Simulation summary

## YTaO4 (yttrium tantalate) (Cmc2_1)
DD-r2SCANH results
computed minimum direct band gap: 5.995 eV
experimental value: YTaO4 (C2/c): optical gap 5.0 eV (single crystal, absorption edge from Tauc plots of polarized transmittance)

## LaF2I (R-3m), -3% biaxial strain in the (0001) plane
EV93 results
computed minimum direct band gap: 2.890 eV

## Pb2Hf2ZrO8 (C2/m), at 15 GPa
HSE06 results
computed minimum direct band gap: 4.354 eV
median energy of optical excitations: 8.826 eV

## YLuC3N6 (Cm), on the lattice of YScC3N6
r2SCAN results
computed minimum direct band gap: 3.029 eV

## KInSe2 (I-42d)
M06-SX results
computed minimum direct band gap: 2.364 eV
experimental value: KInSe2 (C2/c): optical gap 2.71 eV (at an unstated temperature, from a Tauc plot of absorption, on a film)

## SbH4Br (P4/nmm)
DD-RSH-CAM results
computed minimum direct band gap: 5.351 eV

## Bi4As2Se3 (P-3m1)
TASK results
computed minimum direct band gap: 1.053 eV

## C4H5N3O5 (P-1), +1.5% biaxial strain in the (001) plane, other dimensions held
HSE06+D3 results
computed minimum direct band gap: 3.837 eV

## Rb2GeSe2O8 (R-3m)
evGW0@r2SCAN results
computed minimum direct band gap: 5.783 eV

## AuGaCl4 (I-4)
evGW0@r2SCAN results
computed minimum direct band gap: 4.685 eV

## SrHfO3 (strontium hafnate) (I4/mcm), on the lattice of SrTiO3
PBE0 results
computed minimum direct band gap: 6.911 eV
experimental value: SrHfO3 (Pnma): band gap 6.1 eV (film, spectroscopic ellipsometry)

## Li5NBr2 (Immm), -1.5% biaxial strain in the (001) plane
DD-RSH-CAM results
computed minimum direct band gap: 4.656 eV

## MgZn4S3Se2 (Imm2)
RS-DDH results
computed minimum direct band gap: 3.200 eV

## Rb4TeSSe4 (Cm), +2.4% biaxial strain in the (100) plane
PBEsol results
computed minimum direct band gap: 0.789 eV

## Cu2ZnCdGa2S6 (P1), +2.4% biaxial strain in the (001) plane, other dimensions held
HSE06 results
computed minimum direct band gap: 1.482 eV
mh* (harmonic average over directions): 0.533 mₑ
E_strain: 11.99 meV/atom
mean in-plane stress (negative in compression): 3.744 GPa

## HgCN2 (mercury(II) cyanamide) (P2_1/c)
LDA results
computed minimum direct band gap: 2.053 eV

## SbF3 (antimony trifluoride) (Fm-3m)
GW (G₀W₀@PBE) results
computed minimum direct band gap: 4.838 eV

## RbKBrI (P4/mmm), +1.6% biaxial strain in the (110) plane
GW (G₀W₀@LDA) results
computed minimum direct band gap: 6.297 eV

## SrIn2O4 (strontium indate) (Ama2), -0.75% biaxial strain in the (001) plane
HSE06 results
computed minimum direct band gap: 2.791 eV
experimental value: unstrained SrIn2O4 (tunnel structure, Pnma): band gap 3.6 eV

## Na3Mn2AsO6 (C2/m)
PBEsol results
remark: doubtful: the gap is so narrow that the bands may be crossed or inverted
computed minimum direct band gap: 0.057 eV

## C5H4Br2OS2 (C2/c), at 1 GPa
GW (G₀W₀@PBE) results
computed minimum direct band gap: 4.135 eV

## CsTaH6 (R-3)
optB88-vdW results
computed minimum direct band gap: 1.360 eV

## Ba2Li2STeF2 (P4mm)
MN15 results
computed minimum direct band gap: 4.559 eV

## MgZrS2 (P6_3/mmc), on the lattice of MgZrSe2
GW (G₀W₀@r2SCAN) results
computed minimum direct band gap: 1.192 eV